- In7PAs3Sb3 (Imm2), -2% biaxial strain in the (001) plane: PBE theoretical band gap 0.00 eV
- InSe (I4/mcm), -3% [001] uniaxial strain, lateral dimensions fixed: rev-vdW-DF2 theoretical band gap 0.00 eV [lab value: unstrained InSe (phase not stated): band gap 1.2 eV]
- cubic TiBaO3 (Pm-3m): PBEsol theoretical band gap 1.73 eV [lab value: band gap 3.41 eV (thermal gap from high-temperature equilibrium conductivity (above 600 C), conductivity minimum vs PO2)]
- Bi5PSe3Te3 (P3m1): rVV10 (remark: doubtful: the gap is so narrow that the bands may be crossed or inverted) theoretical band gap 0.02 eV
- ZnCdSSe (P3m1): vdW-DF theoretical band gap 0.75 eV [lab value: Cd0.5Zn0.5S0.5Se0.5 (wurtzite, P63mc): band gap 2.45 eV (film, 300 K, optical transmission)]
- GeC (Pm), under uniaxial strain of +1% in the [100] direction: r2SCAN theoretical band gap 0.00 eV
- KO3Br (R3m): GW (G₀W₀@PBE) theoretical band gap 6.18 eV
- ordered SnS0.5Se1.5 (P-3m1), in the Mo2SSe3 lattice: HSE06 theoretical band gap 0.00 eV
- Cu5Ca (P6/mmm): LDA theoretical band gap 0.00 eV
- PbI2, 2D sheet: LDA theoretical band gap 2.38 eV
- PbAs2Se2Te2 (R-3m), in the PbAs2S2Te2 lattice: PBE+rVV10L theoretical band gap 0.16 eV
- NbCr3Ta2C6 (Pmmm): RPBE theoretical band gap 0.00 eV
- EuCO3 (R3m), in the BaCO3 lattice: HSE06 theoretical band gap 2.88 eV
- Ni3Ru (Pmmn), sheared by +2.25% between the [001] and [100] axes: PBEsol theoretical band gap 0.00 eV
- SnCrCuS4 (Imma), sheared by +4.5% between the [100] and [001] axes: PBEsol theoretical band gap 0.30 eV [lab value: unstrained SnCrCuS4 (cubic, Fd-3m): band gap 0.9 eV]
- WNa3N3 (Cc), (010) biaxial strain, ε = +1%: PBE0@PBE theoretical band gap 3.49 eV
- SrC2N2S2 (C2/c): HSE06@PBE theoretical band gap 4.91 eV
- W3CsCl9 (P-3), (0001) in-plane biaxial strain of +1.6%, no out-of-plane cell relaxation: PBEsol theoretical band gap 0.00 eV
- PtS (P42/mmc): HSE06@PBE theoretical band gap 1.57 eV [lab value: optical gap 1.4 eV (at an unstated temperature, by diffuse reflectance)]
- GaAl5PSb4As (Pm), +1.5% biaxial strain in the (100) plane: HSE06@PBE theoretical band gap 0.90 eV
- Ti2ZrHfSi4 (Pm), (001) biaxial strain, ε = +0.5%: PBE theoretical band gap 0.00 eV
- CaO2 (I4/mmm): LDA theoretical band gap 2.85 eV
- TaAuLiCl6 (R3), under uniaxial strain of -1% in the [1-100] direction: rev-vdW-DF2 theoretical band gap 0.00 eV
- Ga2YN3 (P3m1): HSE06 theoretical band gap 2.25 eV